PET-OMat-S (machine-learned potential) predicts that CaMgGe$_2$Si$_2$ (space group R3m, No. 160) has an atomic volume of 21.7 A^3/atom. PBE+D3(BJ) gives Bi$_3$SbTe$_6$ (space group Pm, No. 6) an atomic volume of 33.0 A^3/atom. GGA-PBE predicts that SnSi$_4$C$_5$ (space group I$\bar{4}$m2, No. 119) has an atomic volume of 11.5 A^3/atom. GGA-PBEsol predicts that rock-salt NbC (space group Fm-3m) has an atomic volume of 11.0 A^3/atom. When NbC (Fm-3m) is measured, the volume is 11.16 Å³/atom (diffraction). GGA-PBEsol gives HfZrN$_2$ (space group P$\bar{6}$m2, No. 187) an atomic volume of 11.6 A^3/atom. MACE-MPA-0 (machine-learned potential) gives NbNiSi (space group F$\bar{4}$3m, No. 216) an atomic volume of 15.1 A^3/atom. GGA-PBE gives Na$_2$S (space group Pnma, No. 62) an atomic volume of 21.7 A^3/atom. As measured, Na2S (Fm-3m) has a volume of 23.39 Å³/atom (diffraction). LDA gives Mg$_2$GeSiN$_4$ (space group Pc, No. 7) an atomic volume of 11.1 A^3/atom. PET-OMat-S (machine-learned potential) gives rock-salt AlSb an atomic volume of 23.7 A^3/atom. When AlSb (F-43m) is measured, the volume is 28.86 Å³/atom (diffraction). GGA-PBEsol gives Al$_2$InGa$_2$Sb$_5$ (space group C2, No. 5) an atomic volume of 30.0 A^3/atom. GGA-PBE gives MnP-type VAs (space group Pnma) an atomic volume of 15.3 A^3/atom. r²SCAN predicts that Ga$_4$AlSb$_5$ (space group Cm, No. 8) has an atomic volume of 29.0 A^3/atom. r²SCAN gives In$_2$Al$_2$As$_3$Sb (space group Amm2, No. 38) an atomic volume of 27.0 A^3/atom. GGA-PBEsol gives CoAlO$_3$ (space group R$\bar{3}$, No. 148) an atomic volume of 8.5 A^3/atom. GGA-PBEsol gives ZrNiSi$_2$ (space group Pmn2$_1$, No. 31) an atomic volume of 14.1 A^3/atom. LDA gives CoNiSi$_4$ (space group R$\bar{3}$m, No. 166) an atomic volume of 12.3 A^3/atom. GGA-PBE gives Hf$_3$Rh$_3$SiGe$_2$ (space group P$\bar{6}$, No. 174) an atomic volume of 16.4 A^3/atom. CHGNet 0.3.0 (machine-learned potential) predicts that spinel Ni$_3$O$_4$ has an atomic volume of 10.3 A^3/atom. GGA-PBEsol predicts that Pt3Au (space group Pm-3m) has an atomic volume of 15.5 A^3/atom. GGA-PBEsol gives Na$_5$Li$_3$HfO$_6$ (space group R3, No. 146) an atomic volume of 11.8 A^3/atom. PW91 gives ZnTiO$_3$ (space group C2/m, No. 12) an atomic volume of 11.6 A^3/atom. Stillinger-Weber (force field) predicts that Zn$_8$SeS$_3$Te$_4$ (space group I$\bar{4}$m2, No. 119) has an atomic volume of 24.6 A^3/atom. SevenNet-0 (machine-learned potential) gives In$_4$GaAs$_5$ (space group Imm2, No. 44) an atomic volume of 28.4 A^3/atom. GGA-PBE predicts that Fe4Co (space group I4/mmm) has an atomic volume of 11.5 A^3/atom. GGA-PBEsol gives RuSi$_2$ (space group Fm$\bar{3}$m, No. 225) an atomic volume of 14.8 A^3/atom. GGA-PBE predicts that InGaP$_2$ (space group Cm, No. 8) has an atomic volume of 23.5 A^3/atom. PET-MAD-S 1.6 (machine-learned potential) predicts that In2Ga6As6BiP (space group Imm2) has an atomic volume of 24.9 A^3/atom. PBE+D3(BJ) predicts that HfZrSe4 (space group C2/m) has an atomic volume of 24.2 A^3/atom. GGA-PBE gives Ag$_2$CO$_3$ (space group P2$_1$/m, No. 11) an atomic volume of 13.6 A^3/atom. In experiments on it, the volume is 12.57 Å³/atom (diffraction). LDA predicts that Ca$_2$Pd$_2$In (space group C2/c, No. 15) has an atomic volume of 21.4 A^3/atom. GGA-PBE gives TiW$_4$ (space group C2/m, No. 12) an atomic volume of 16.1 A^3/atom. r²SCAN gives SiO$_2$ (space group P6$_2$22, No. 180) an atomic volume of 13.6 A^3/atom. In experiments on it, the volume is 13.23 Å³/atom (diffraction).